| crystal | symmetry | case | expt. | theory | result |
|---|---|---|---|---|---|
| IrMnZrGe | #216 | - | - | HSE | V/N 14.8 A^3/atom |
| Zn3FeSc4 | #123 | - | - | r²SCAN | lowest zone-center optical phonon frequency (negative if imaginary) 80.87 1/cm |
| TlAuI4 | #12 | pressure: 1 GPa | - | r²SCAN | energy at which optical absorption first reaches 10 per micrometre 1.235 eV; reflectance R at λ = 589 nm 26.04 %; n at 589 nm 1.991; extinction coefficient κ (λ = 589 nm) 1.350; n at 193 nm 1.455; extinction coefficient κ (λ = 193 nm) 1.486 |
| Ni2MoCrTi4 | #123 | - | - | AM05 | computed energy gap 0.00 eV |
| PdAgCo2 | #11 | - | - | HSE | D(E) averaged from about 0.2 eV below to about 0.2 eV above EF 0.281 states/eV per atom; spin polarisation in the vicinity of the Fermi level -30.79 %; max. atomic spin moment ms 2.219 Bohr magnetons |
| C8H10N2 | #14 | pressure: 8 GPa | C8H10N2 (P21/c) at ambient pressure: volume 9.35 Å³/atom (295 K, diffraction) | HSE06+D3(BJ) | V/N 6.7 A^3/atom |
| P3Cl14Br | #87 | under uniaxial strain of -3% in the [110] direction | - | HSE12s | computed energy gap 2.85 eV |
| Y2Al3 | Cmcm | on the lattice of Y2Ga3 | - | rMS-RPBEl | D(E) averaged from about 0.2 eV below to about 0.2 eV above EF 0.673 states/eV per atom |